DFT results

With r2SCAN, we obtain for a (0 0 1)-oriented Li<sub>3</sub>Ti<sub>3</sub>V<sub>5</sub>Co<sub>8</sub>Si<sub>8</sub> surface (Pmm2) (non-spin-polarized) (remark: may be polar) a surface energy of 2.5 J/m².

Calculations on LiZn2BS4 (I-4) with a calculation of effective masses (r2SCAN on HSE06's structure, without spin-orbit coupling) yield a distance from the electrons' edge to the other spin's of 0.00 eV, an electrons' distance to the next band at their edge of 0.05 eV, a holes' least distance to the next band, among the states near their edge of 0.00 eV, a hole mass in the lightest direction of 0.86 mₑ, a hole mass in the heaviest direction of 0.95 mₑ and a distance from the holes' edge to the other spin's of 0.00 eV.

Calculations on a (1 0 -1)-oriented Li<sub>3</sub>InGa<sub>2</sub>O<sub>6</sub> surface (C2/m) with r2SCAN+rVV10 yield a surface energy of 1.0 J/m².

With r2SCAN, we obtain for a (1 1 -1)-oriented Ti<sub>2</sub>GeO<sub>6</sub> surface (P-1) a surface energy of 0.9 J/m².

With r2SCAN+rVV10, we obtain for a (1 3 0)-oriented Cd<sub>14</sub>SnTe<sub>16</sub> surface (Cm) a surface energy of 0.4 J/m².

With r2SCAN+rVV10, we obtain for a (1 0 0)-oriented rock salt CaSe surface an ionization potential of 5.0 eV.

Calculations on a (0 0 1)-oriented Pt<sub>4</sub>Si surface (I4<sub>1</sub>/amd) with r2SCAN yield a surface energy of 1.7 J/m².

With LAK, we obtain for Na<sub>2</sub>Zn<sub>2</sub>Al<sub>7</sub>P<sub>9</sub> (Imm2) a computed least direct gap of 1.96 eV.

With r2SCAN+rVV10, we obtain for RuInGa2 (P42/mnm) a shear modulus of 64 GPa and a Young's modulus of 160 GPa.

Calculations on Ni<sub>5</sub>Cu<sub>7</sub> (Cmmm) with r2SCAN (remark: the magnetic order is undecided) yield a net magnetic moment of 0.2 μB per atom.

With r2SCAN, against HSE06's band edges, we obtain for a H<sub>i</sub> center in BiCuOTe (P4/nmm) a formation energy of interstitial H⁺ at the valence-band top of 1.39 eV.

With r2SCAN, we obtain for Mn<sub>7</sub>Ni<sub>8</sub>Al<sub>5</sub> (R3m) a net magnetic moment of 0.8 μB per atom.

With r2SCAN, we obtain for a (1 0 2)-oriented SmBO<sub>3</sub> surface (Pnma) a surface energy of 1.0 J/m².

With r2SCAN+rVV10, we obtain for In24GeBi22Te (P-4m2) a formation energy of -0.1 eV per atom.

Calculations on Co<sub>8</sub>Ir (I4/mmm) with r2SCAN yield a volume of 11 Å³ per atom.

With RPBE, we obtain for the (0001) surface of Ca3Si8H (R-3m) (remark: on (0001), O next to Ca, H to Si) an energy of H2O's fragments side by side in RPBE of -1.24 eV.

Calculations on Dy<sub>4</sub>InGa<sub>3</sub>O<sub>12</sub> (Ia-3) with r2SCAN yield a formation energy of -3.0 eV per atom.

Calculations on the (10-10) surface of YSF (P63/mmc) with r2SCAN+rVV10 yield a surface energy of 0.8 J/m².

With r2SCAN+rVV10, we obtain for a (1 2 0)-oriented VO(NO<sub>3</sub>)<sub>3</sub> surface (P2<sub>1</sub>/c) a surface energy of 0.1 J/m².

Calculations on willemite (Zn<sub>2</sub>SiO<sub>4</sub>) with r2SCAN (on a learned potential's structures, which DFT didn't relax again where its forces were small, with any size correction from that potential's own relaxations) yield a migration barrier for O by vacancies along the easiest path of 2.31 eV.

With r2SCAN, we obtain for Ni (non-spin-polarized) a computed band gap of 0.0 eV. In the lab, Ni (Fm-3m) shows a band gap of 0 eV (a metal, no gap).

With r2SCAN, we obtain for ordered HfGe<sub>0.5</sub>Si<sub>0.5</sub> (Pmma) a bulk modulus of 150 GPa.

Calculations on MgNi<sub>3</sub>In<sub>2</sub> (P-3m1) with r2SCAN yield a net magnetic moment of 0.0 μB per atom.

With r2SCAN, we obtain for FeAl<sub>6</sub> (Cmcm) a root-mean-square Fermi velocity of 4.17 10⁵ m/s, a plasma frequency along a of 1.81 eV, a plasma frequency along b of 4.02 eV and a plasma frequency along c of 3.44 eV.

With r2SCAN+U, with Sm³⁺ and U = 5 eV, we obtain for Sm2O3 (C2/m) (U: 5, valence: 3) a position of the highest filled 4f level by r2SCAN+U of -2.7 eV and a position of the lowest empty 4f level by r2SCAN+U of 3.2 eV.

With r2SCAN+rVV10, we obtain for CdIn<sub>4</sub>Sb<sub>4</sub>Se (R3m) a volume of 34 Å³ per atom.

With vdW-DF3-opt2, we obtain for CuNb8Si2S16F6 (R3m) an exfoliation energy of 8.3 meV/Å².

Calculations on Zr<sub>7</sub>TiNi<sub>7</sub>As<sub>8</sub>H (Pm) with r2SCAN yield a density of 7.79 g/cm³, an energy above competing phases of 53 meV/atom, a cohesive energy of 5.18 eV/atom and a states at Fermi level of 0.45 per eV per atom.

With r2SCAN+rVV10, we obtain for Zn<sub>3</sub>BeO<sub>4</sub> (Pmn2<sub>1</sub>) a density of 5.45 g/cm³, an energy above competing phases of 20 meV/atom and a cohesive energy of 4.53 eV/atom.

With r2SCAN+rVV10, we obtain for CsHf<sub>4</sub>N<sub>5</sub> (P2<sub>1</sub>/m) a volume of 18 Å³ per atom.

Calculations on olivine-type Ca<sub>2</sub>GeO<sub>4</sub> with HSE06 yield a volume of 15 Å³ per atom. As measured, it has a volume of 14.46 Å³/atom (295 K, diffraction).

With r2SCAN, we obtain for MgBeTe<sub>2</sub> (Pna2<sub>1</sub>) a net magnetic moment of 0.0 μB per atom.